First-principles data

Compound, Symmetry, Theory, C33 [GPa], C44 [GPa], C66 [GPa], experimental value
pyrochlore Ti₂Y₂O₇, -, vdW-DF2, 318, 88.9, 88.9, "C44 = 97.2 GPa (at room temperature, by resonant ultrasound spectroscopy, on a single crystal)"
diaspore (AlO(OH)), Pnma, MS2, 254, 96.0, 126, -